1. Pb3Zn2SeSTe3 (Cm): TASK (remark: doubtful) mean electron mass 0.29 m_e
2. AsGa (P42/mnm), +2.4% biaxial strain parallel to (001): Tersoff (force field) (remark: without LO-TO splitting) top optical phonon 395 cm-1; vs expt.: unstrained AsGa (F-43m): highest zone-centre phonon 268.2 cm⁻¹ (far-infrared ellipsometry)